Compound	Symmetry	Case	Theory	E_vac − E_F [eV]	measured
(0001) hexagonal close-packed Ru surface	-	thickness t = 8.5 Å	r2SCAN meta-GGA	4.99	work function = 5.51 eV ((0001) face)
InAgYNa	-	thin (110)-oriented layer, thickness of about 8 Å, with substitution of the outermost In by Cd	DFT (PBEsol)	3.26	-
ordered Hf₀.₅Zr₀.₅Si	-	thin (100)-oriented layer, thickness: approx. 11 Å, indexing: ordered cell	DFT (PBEsol)	3.70	-
LaCu2Ge2	I4/mmm	(100) surface, 6.3 Å film	DFT (PBE)	3.73	-
(100) ZrSiSe surface	P4/nmm	thickness t = 12.6 Å	DFT (PBEsol)	4.57	-
RuAl	-	thin (110)-oriented layer, thickness of about 8 Å, with substitution of the outermost Al by Zr	DFT (PBEsol)	4.42	-
(100) NiPtSi₂ surface	Pmn2₁	thickness t = 5.2 Å	DFT (PBE)	4.80	-
(001) NaCl-type BiY surface	-	thickness t = 9.5 Å	DFT (PBE)	3.79	-